Simulation summary

Q: What does DFT-r2SCAN give for tetragonal SnIrBaGe (P4/nmm)?
A: The atomic volume is 27.1 Å³/atom.

Task: estimate the DFT-r2SCAN result for YTiTaIr2 (I-4m2).
Answer: atomic volume 19.8 Å³/atom

Q: What does r²SCAN+U give for hexagonal AuCoO2 (P6_3/mmc)?
A: The atomic volume is 11.0 Å³/atom.

Task: estimate the r²SCAN+rVV10 result for rhombohedral Rh3Ba8O (R-3m).
Answer: atomic volume 39.6 Å³/atom

Task: estimate the r²SCAN+rVV10 result for rhombohedral InMgAs (R-3m).
Answer: atomic volume 25.0 Å³/atom

Q: What does r²SCAN+rVV10 give for monoclinic SnBaTe2 (P2_1/c)?
A: The atomic volume is 37.3 Å³/atom.

Q: What does DFT-r2SCAN give for trigonal Zn8Ti3Zr (P3m1)?
A: The atomic volume is 15.2 Å³/atom.

Task: estimate the r²SCAN+rVV10 result for hexagonal InLaS2 (P6_3/mmc).
Answer: atomic volume 28.5 Å³/atom

Q: What does DFT-r2SCAN give for cubic Ni2Fe3N (P4_132)?
A: The atomic volume is 10.2 Å³/atom.

Q: What does DFT-r2SCAN give for tetragonal SnIn3Ag12 (P4/mmm)?
A: The atomic volume is 18.5 Å³/atom.

Q: What does r²SCAN+rVV10 give for triclinic C3H9Li2NO7S (P-1)?
A: The atomic volume is 8.7 Å³/atom.
In the lab, it shows a volume of 9.17 Å³/atom (296 K, diffraction).

Q: What does r²SCAN+U give for Rb2PbNiF6 (Fm-3m)?
A: The atomic volume is 17.2 Å³/atom.